Simulation summary

KCo2Mg9 (space group No. 191) / DFT (PBEsol) (remark: doubtful) / mean atomic volume 23.4 Å^3/atom
Mg2ZnO3 (space group C2/m), -0.75% biaxial strain in the (001) plane / MACE-MPA-0 (machine-learned potential) / mean atomic volume 9.7 Å^3/atom
ordered In0.5Ga0.5P (space group No. 156), -3% equibiaxial strain in (0001) / r2SCAN meta-GGA / mean atomic volume 21.9 Å^3/atom
cubic Cu2Se (space group Fm-3m) / r2SCAN meta-GGA / mean atomic volume 16.1 Å^3/atom [measured: Cu2Se (F-43m): volume 16.60 Å³/atom (diffraction)]
Mg5HgO6 (space group No. 12) / SevenNet-0 (machine-learned potential) / mean atomic volume 10.6 Å^3/atom
Sc3InGaN5 (space group No. 8) / DFT (PBEsol) / mean atomic volume 11.2 Å^3/atom
NaTe2O6 (space group No. 227) / DFT (PBE) / mean atomic volume 15.9 Å^3/atom
ScGaO3 (space group No. 161) / SevenNet-0 (machine-learned potential) / mean atomic volume 11.0 Å^3/atom
MgSn5O6 (space group No. 99), -1.5% equibiaxial strain in (001) / rev-vdW-DF2 / mean atomic volume 17.7 Å^3/atom
Sc3Ga2N5 (space group I4/mmm) / DFT (PBEsol) / mean atomic volume 10.6 Å^3/atom
VGe2Sb (space group No. 160) / PET-OMAD-S (machine-learned potential) / mean atomic volume 19.1 Å^3/atom
lithium aluminum disulfide (LiAlS2) (space group No. 156) / DFT (PBE) / mean atomic volume 20.2 Å^3/atom
Ag6STeI2 (space group C2), -0.75% uniaxial strain along [001] / PET-OMAD-S (machine-learned potential) / mean atomic volume 24.8 Å^3/atom
lanthanum yttrium oxide (LaYO3) (space group No. 156), +1.5% equibiaxial strain in (10-10) / DFT (PBE) / mean atomic volume 15.4 Å^3/atom
GaIn3O6 (space group R3) / DFT-LDA / mean atomic volume 11.6 Å^3/atom
cubic perovskite barium stannate / optB88-vdW / mean atomic volume 14.9 Å^3/atom [measured: volume 13.87 Å³/atom (diffraction)]